CdZn3 (Pmm2) by PBE -> volume per atom 17.3 A^3/atom
RbCsPtI6 (F-43m) by PBEsol -> volume per atom 39.2 A^3/atom
Ni4GeSi3 (Pm), -1.6% biaxial strain in the (001) plane by GFN1-xTB (tight binding) (remark: doubtful: it relaxed to a cell whose proportions differ from the given one's by over 8%) -> volume per atom 13.7 A^3/atom
B2 IrAl (Pm-3m), at 6 GPa by LDA -> volume per atom 12.8 A^3/atom
GdScO3 (Pnma), -0.5% biaxial strain in the (001) plane by PBE -> volume per atom 12.7 A^3/atom; vs experiment: unstrained GdScO3 (Pnma): volume 12.47 Å³/atom (diffraction)
SnGe3Si8 (P3m1) by GFN1-xTB (tight binding) -> volume per atom 23.3 A^3/atom
Fe2BSb (P21), +1.5% isotropic strain within the (001) plane by MACE-MPA-0 (machine-learned potential) -> volume per atom 14.1 A^3/atom
HfZrTi2Si4 (Pmmm) by r2SCAN -> volume per atom 16.2 A^3/atom
Au2Cu2In3Sn (Pmm2), -2% isotropic strain within the (010) plane by PET-OMat-S (machine-learned potential) -> volume per atom 20.1 A^3/atom
Ti2SeS (Imm2), -0.75% biaxial strain in the (100) plane by PET-OMAD-S (machine-learned potential) -> volume per atom 15.3 A^3/atom
Nb2MoRu9 (P4/mmm), at p = 6 GPa by PBEsol -> volume per atom 14.0 A^3/atom
MgCdZn2Si2O8 (C2), -1.5% isotropic strain within the (010) plane by r2SCAN -> volume per atom 11.9 A^3/atom
NiAs-type MoN (P63/mmc), +0.75% isotropic strain within the (0001) plane by PBEsol -> volume per atom 9.9 A^3/atom; vs experiment: unstrained MoN (P63mc): volume 10.01 Å³/atom (diffraction)
Li2AlBZrO6 (R3m) by PBE -> volume per atom 13.4 A^3/atom
InGaSb2 (P3m1) by PBE -> volume per atom 33.7 A^3/atom
Sc3InGaN5 (I4mm), -1% uniaxial deformation along [001] by PBE -> volume per atom 11.6 A^3/atom